Calculated properties

When AgCu2VSe4 (P-42m) is calculated with PET-MAD-S 1.6 (machine-learned potential), the ΔHf is -0.51 eV atom⁻¹.

We ran DFT-LDA on As4Se3 (R-3m) (at 3 GPa) and found that its V/N is 20.3 Å³ per atom.

We ran GGA-PBEsol on NbAg2 (P6/mmm) (at 12 GPa) and found that its density of states within about 0.2 eV of the Fermi energy is 0.288 states/eV per atom and its average band velocity magnitude at EF is 5.623 10⁵ m/s.

When NiAuSn (I4/mmm) (uniaxially strained by +1.5% along [100], zero transverse strain) is calculated with r²SCAN, the min. optical phonon freq. at Γ (imag. as negative) is 48.25 cm-1.

When TaHf3C4 (Pm-3m) is calculated with r2SCAN-L, the density of states within about 0.2 eV of the Fermi energy is 0.184 states/eV per atom.

We ran N12-SX on KNa2Au3Sb2 (R-3m) (remark: doubtful: the gap is so narrow that the bands may be inverted) and found that its electron effective mass is 0.13 m_e.

We ran r²SCAN on CsGaTe2 (C2) and found that its density ρ is 3.953 g/cm^3, its mean NN distance is 2.930 Å, its a is 14.00 Å, its b-axis lattice constant is 8.050 Å, its cell length c is 6.885 Å and its cell angle beta (conventional cell) is 97.56 degrees.

We ran GGA-PBEsol on ordered In0.25Ga0.5Al0.25Sb (Amm2) and found that its bulk modulus B0 is 49 GPa.

When BeCd2ZnTe4 (R3m) is calculated with HISS, the calculated Eg (direct) is 2.257 eV.

When ScGaAlN3 (P3m1) (+1% uniaxial strain along [1-100]) is calculated with M06-SX, the calculated Eg (direct) is 3.610 eV.

We ran DFT-LDA on LaLuSi2O7 (C2) (remark: doubtful: it includes the strain energy of another functional's geometry) and found that its ΔHf is -3.56 eV atom⁻¹.

When Ag2Ga2GeO6 (C2/m) is calculated with B3LYP, the G_VRH is 39.49 GPa, the Hill Young's modulus EH is 106.4 GPa, the maximum phonon frequency at Γ (simulation cell) is 659.0 cm-1, the Hill-averaged Poisson ratio is 0.347, the longitudinal wave speed cL in a polycrystal is 5.292 km/s and the polycrystalline transverse sound velocity is 2.562 km/s.

We ran DFT-LDA on K3CrMo2O6 (C2/m) (remark: not the ground state) and found that its net spin moment is 0.25 μB per atom.

We ran rVV10 on SiS2 (P42/nmc) and found that its V/N is 21.2 Å³ per atom. In experiments on SiS2 (I-42d), the volume is 21.34 Å³/atom (diffraction).

We ran r²SCAN on Rb3TeF (Pm-3m) (+2% isotropic strain within the (001) plane) and found that its calculated Eg (direct) is 2.601 eV.

When In4BiSb3 (I4mm) is calculated with r²SCAN (remark: doubtful: it relaxed to a cell whose proportions differ from the given one's by over 8%), the density of states within about 0.4 eV of the Fermi energy is 0.340 states/eV per atom, the maximum phonon frequency at Γ (simulation cell) is 156.9 cm-1 and the InBi–InSb mixing energy (P4/nmm endmembers as reference) is 1.040 meV atom⁻¹.

When TiPSe (Immm) is calculated with PET-OMat-S (machine-learned potential), the V/N is 16.8 Å³ per atom.

We ran GGA-PBEsol on In2O3 (R-3) (shear strain of +2.25% between the [11-20] and [1-100] directions) and found that its min. optical phonon freq. at Γ (imag. as negative) is 107.3 cm-1.

When ordered CaZn2Si0.5Ge1.5 (Amm2) is calculated with r²SCAN, the density ρ is 5.184 g/cm^3, the mean NN distance is 2.619 Å, the a is 6.010 Å, the b-axis lattice constant is 5.998 Å, the cell length c is 10.44 Å and the mean nearest-neighbour (NN) distance of silicon for a coordination number of 5 is 2.476 Å.

We ran GGA-PBEsol on ordered Sn0.5Ge0.25Si0.25 (P3m1) (-0.75% isotropic strain within the (11-20) plane) and found that its density of states within about 0.2 eV of the Fermi energy is 0.271 states/eV per atom, its average band velocity magnitude at EF is 4.403 10⁵ m/s, its energy relative to the unstrained structure is 0.860 meV atom⁻¹ and its average in-plane stress (tensile positive) is -0.640 GPa.

When Sr2Au2PSb (Amm2) is calculated with HSE, the calculated band gap is 0.00 eV.

When ordered Cs0.25K0.25Rb0.5BrF (Amm2) is calculated with GAM, the average electronic part of the relative permittivity is 2.758 and the polarization-averaged long-wavelength refractive index is 1.661.

We ran r²SCAN on Ga2SeTeS (Cc) and found that its density ρ is 4.753 g/cm^3, its mean NN distance is 2.403 Å, its a is 6.985 Å, its b-axis lattice constant is 11.71 Å, its cell length c is 6.948 Å and its cell angle beta (conventional cell) is 111.6 degrees.

We ran rVV10 on ordered CaGa0.5Al0.5 (R3m) (in the unit cell of Ba2GaAl) and found that its mean NN distance is 2.900 Å and its mean distance d_avg of the 6 nearest atoms from the Ca site is 3.310 Å.

We ran PBEsol+SOC on SrCd2O3 (P-3m1) and found that its calculated band gap is 0.80 eV.

We ran rVV10 on YAlHfN2 (C2/m) and found that its bulk modulus B0 is 136 GPa.

We ran MACE-MPA-0 (machine-learned potential) on ordered Sn0.375Ge0.625 (Cm) (remark: without LO-TO splitting) and found that its ω_max(Γ) is 226 cm-1.

When PtAuAg2 (R3m) is calculated with MACE-MPA-0 (machine-learned potential), the ΔHf is -0.01 eV atom⁻¹.

When GaVO4 (I41/a) is calculated with r2SCAN+D3(BJ) (remark: doubtful: it relaxed to a cell whose proportions differ from the given one's by over 8%), the ΔHf is -2.21 eV atom⁻¹.

When ordered Sc0.5In0.5N (I41/amd) is calculated with GGA-PBEsol, the elastic stiffness constant C13 is 138.2 GPa, the elastic stiffness constant C33 is 326.1 GPa, the elastic stiffness constant C44 is 136.6 GPa, the Hill-averaged Poisson ratio is 0.254, the longitudinal wave speed cL in a polycrystal is 7.279 km/s and the polycrystalline transverse sound velocity is 4.180 km/s.

We ran HSE on Pd2B (C2/m) and found that its ΔHf is -0.28 eV atom⁻¹.

When CaPb2F6 (Immm) (in the unit cell of SrPb2F6) is calculated with r²SCAN (remark: without LO-TO splitting), the ω_max(Γ) is 315 cm-1.